First-principles data

formula, method, largest local moment [μB], magnetization [T], energy advantage of parallel spin alignment over the best alternative arrangement [meV per magnetic atom], experiment
β-manganese(IV) oxide, PBE, 2.22, 0.00, -112.2, "ordered moment 2.34 μB (rutile, for Mn, neutron scattering)"